DFT results

According to PBEsol, Sn2Au3Co3 (#187) (+1.5% (0001) biaxial strain) has a volume of 15.8 Å³/atom. According to EAM (force field), CuNiCo2 (#187) has a volume of 11.3 Å³/atom. According to WC, Sc2LuN3 (#71) (uniaxial strain ∥ [001]: +2.4%) has a volume of 12.0 Å³/atom. At the PBEsol level, SnAl4O8 (#12) shows a volume of 10.6 Å³/atom. At the PET-OMAD-S (machine-learned potential) level, Pb2Cs2Cl3I3 (#115) shows a volume of 42.4 Å³/atom. At the PBE level, TaPb2RuO6 (#225) (-3% (111) biaxial strain) shows a volume of 12.8 Å³/atom. In experiments on PbTe (Fm-3m), the volume is 33.60 Å³/atom (diffraction). According to optB88-vdW, rock salt lead telluride has a volume of 36.8 Å³/atom. According to PBE, Bi4Ni3La3 (#220) has a volume of 24.8 Å³/atom.